Computed values

Task: estimate the GGA-PBEsol result for AuAg2In2 in Aea2.
Answer: average volume per atom 20.6 Å³ per atom

Task: estimate the PET-OMAD-S (machine-learned potential) result for Rb2MgZnF6 in P4/mmm.
Answer: average volume per atom 13.6 Å³ per atom

Task: estimate the PET-OMat-S+D3(BJ) (machine-learned potential) result for ordered Hf0.5Zr0.5O2 in P-4m2 (+2% uniaxial deformation along [110]).
Answer: average volume per atom 11.3 Å³ per atom

Q: What does GGA-PBEsol give for KBiO2 in R-3m (P = 10 GPa)?
A: The average volume per atom is 15.8 Å³ per atom.
As measured, KBiO2 (C2/c) at ambient pressure has a volume of 18.92 Å³/atom (diffraction).